HSE06 run on LiNiO2 (P21/c) finished: formation energy from the elements = -1.52 eV/atom [measured: LiNiO2 (R-3m): formation enthalpy -593.2 kJ/mol, or -1.537 eV/atom (powder, 298 K, high-temperature oxide melt drop solution calorimetry)]
r2SCAN run on Li3CrH3O (Immm, #71) finished: magnetic moment = 0.00 μB/atom
r2SCAN run on europium ruthenium germanide EuRu2Ge2 (I4/mmm, #139) finished: calculated band gap E_g = 0.00 eV
r2SCAN run on Ni-Al compound Ni2Al (P6422, #181) finished: magnetic moment = 0.00 μB/atom